First-principles data

HISS run on HfTeH2 (space group #160) finished: computed direct band gap = 1.642 eV, hole effective mass mh* harmonically averaged over directions = 0.265 m0, polycrystalline shear modulus in the Voigt-Reuss-Hill approximation = 67.92 GPa, Hill-averaged Young's modulus = 166.2 GPa, C11 = 217.1 GPa, C12 = 56.21 GPa
PBEsol0 run on CuAlCl4 (space group I-4) finished: computed direct band gap = 5.472 eV; vs measured: CuAlCl4 (P-42c): optical gap = 4.39 eV (powder, diffuse reflectance)